{"compound": "Cu4Hg2SiGeS8", "space_group": "No. 6", "system": "uniaxial strain ε = +1% along [100]", "method": "r2SCAN", "remark": "without LO-TO splitting", "highest zone-center phonon frequency [cm⁻¹]": 499}
{"compound": "RhPdCuAl", "space_group": "F-43m", "system": "+3% biaxial strain in the (111) plane, other dimensions held", "method": "PBEsol", "remark": "without LO-TO splitting", "highest zone-center phonon frequency [cm⁻¹]": 283}
{"compound": "cesium sodium indium hydride Cs2NaInH6", "space_group": "No. 225", "system": "at 4.5 GPa", "method": "PBEsol+D3(BJ)-ATM", "remark": "without LO-TO splitting", "highest zone-center phonon frequency [cm⁻¹]": 1499}
{"compound": "potassium barium bismuth iodide KBaBiI6", "space_group": "No. 149", "method": "r2SCAN", "remark": "without LO-TO splitting", "highest zone-center phonon frequency [cm⁻¹]": 116}
{"compound": "Li2YGaTe4", "space_group": "I-4", "method": "r2SCAN", "remark": "without LO-TO splitting", "highest zone-center phonon frequency [cm⁻¹]": 303}
{"compound": "calcium bismuth hafnium oxide CaBi2HfO6", "space_group": "No. 146", "system": "-1.2% (0001) biaxial strain", "method": "HSE06", "remark": "without LO-TO splitting", "highest zone-center phonon frequency [cm⁻¹]": 673}
{"compound": "gallium mononitride (GaN)", "experiment": "highest zone-centre phonon = 692 cm⁻¹ (300 K, inelastic x-ray scattering)", "method": "LDA", "remark": "without LO-TO splitting", "highest zone-center phonon frequency [cm⁻¹]": 697}
{"compound": "Nb-W-Al compound Nb2W3Al", "space_group": "No. 166", "method": "PBEsol", "remark": "without LO-TO splitting", "highest zone-center phonon frequency [cm⁻¹]": 486}